Simulation summary

According to PBE, the (001) surface of MgSb2 (P21/m) (8.4 Å film) has a surface formation energy of 0.35 J/m2.

At the PBEsol level, GeSiO4 (Pmn21) shows a hole effective mass (harmonic mean over directions) of 1.263 mₑ and a highest Γ-point phonon frequency of the simulation cell of 894.2 cm-1.

According to PBE+D3(BJ), the point defect In_i^{×} in rhombohedral In2PAs (No. 160) (28-atom cell) has a calculated E_LUMO − E_HOMO of 0.000 eV.

At the HSE06 level, Mg3CdO4 (Pm-3m) (remark: doubtful: it includes the strain energy of another functional's geometry) shows an enthalpy of mixing ΔH_mix from the Fm-3m end members CdO and MgO of 143.3 meV atom⁻¹.

According to TPSS, hexagonal Nb2V3TaN6 (No. 174) has a mean atomic volume of 10.7 Å3/atom.

At the PBEsol level, monoclinic GaIn3AlP3As2 (No. 6) shows an In–neighbour distance averaged over the 4 closest atoms of 2.556 angstrom and an Al–neighbour distance averaged over the 4 closest atoms of 2.425 angstrom.

According to PBEsol, hexagonal PdCo (No. 187) has a DOS near EF (about ±0.2 eV) of 1.013 states/eV per atom, a mean carrier speed at the Fermi energy of 3.356 10⁵ m/s, a spin polarisation near the Fermi level of -72.74 % and a largest local spin magnetic moment μ_spin of 1.942 μ_B. Experiment gives Co0.5Pd0.5 (alloy, Fm-3m) an ordered moment of 1.97 μB (for Co, magnetic diffuse neutron scattering).

At the PBEsol level, the point defect V_Al^{×} in rhombohedral AlSc3N4 (No. 166) (32-atom cell) shows an average outward relaxation of the first-neighbor shell around the defect of 0.120 angstrom and a maximum change in position of a host atom of 0.122 angstrom.

At the PBE level, VNbCN (P3m1) shows a length of lattice vector a of 2.949 angstrom and a unit-cell parameter c of 5.272 angstrom.

According to PET-OMat-S (machine-learned potential), monoclinic NbTaS2Se2 (No. 12) (remark: doubtful: it includes the strain energy of another functional's geometry) has an E_form of -0.90 eV atom⁻¹.

According to PBE+D3(BJ), NbWSn2S8 (Cm) has an average interlayer distance d of 5.751 angstrom.

According to PBE+D3, the point defect V_Cd^{×} (site 2 of 2) in monoclinic ZnCdMgO3 (No. 8) (36-atom cell) has a calculated width of the largest electronic gap close to EF of 0.999 eV and a calculated E_LUMO − E_HOMO of 0.000 eV.

At the PBEsol level, the (100) tetragonal CoLiPO4 surface (No. 82) (4.8 Å film) shows a mean nearest-neighbour (NN) spacing of 1.644 angstrom, a film thickness measured between the outermost atomic centers of 3.758 angstrom and a shortest interatomic distance d_min of 1.537 angstrom.

According to PW91, Ge substituting for In in In2S3 (R-3c) (1 in 12) (remark: doubtful: the moment doesn't fit the electron count, so bands are partly filled on this k-mesh) has a net spin magnetic moment per cell of 0.875 μ_B and a largest local spin magnetic moment μ_spin of 0.158 μ_B.

According to PBE, rhombohedral AlTa (No. 166) has a length of lattice vector a of 2.920 angstrom, a unit-cell parameter c of 14.07 angstrom, a calculated density of 9.968 g/cm³, a mean nearest-neighbour (NN) spacing of 2.888 angstrom and a shortest interatomic distance d_min of 2.888 angstrom.

According to LDA, F substituting for O in Sr2TiMnO6 (Fm-3m) (1 in 24) (remark: not the ground state) has a net spin magnetic moment per cell of 11 μ_B and a largest local spin magnetic moment μ_spin of 2.387 μ_B.

At the PET-OMat-S+D3(BJ) (machine-learned potential) level, monoclinic Hf3S4Se2 (No. 12) shows an arithmetic mean of the Voigt and Reuss shear moduli of 27.85 GPa and an E_VRH of 67.69 GPa.

According to PBEsol, the point defect V_N^{×} in hexagonal ZrN (No. 194) (36-atom cell, N-rich) has a formation enthalpy of 3.61 eV.

At the HSEsol level, the (10-10) 2H-AlN surface (8.1 Å film) shows a calculated Eg (direct) of 3.764 eV. When bulk AlN (hexagonal, P63mc) is measured, the band gap is 5.9 eV (293 K).

At the PBE+D3(BJ) level, a two-dimensional (2D) nanosheet of monoclinic Sn2HfS5Se (No. 8) (2 layers) (remark: doubtful) shows an ionization potential (IP) of 6.06 eV.

According to LDA, cubic RuMoSi (No. 216) (remark: doubtful: it includes the strain energy of another functional's geometry) has an E_form of -0.21 eV atom⁻¹.

According to PET-MAD-S 1.6 (machine-learned potential), the (101) tetragonal AgTh2 surface (No. 140) (9.1 Å film) has a surface formation energy of 1.28 J/m2.

According to PBEsol, galena (PbS) (Fm-3m) has a longitudinal sound speed in the polycrystalline material of 3.642 km s⁻¹, a S-wave velocity of the polycrystalline material of 2.041 km s⁻¹ and a Debye temperature from elastic wave velocities of 229.2 K. Experimentally, it has a longitudinal speed of sound of 3.77 km/s (galena, mean value for mineral), a transverse speed of sound of 1910 m/s (NaCl type) and a Debye temperature of 225 K (NaCl type, calorimetric).

At the RPBE level, tetragonal LiBGeO4 (No. 82) shows a calculated width of the largest electronic gap close to EF of 4.701 eV and a calculated E_LUMO − E_HOMO of 4.701 eV.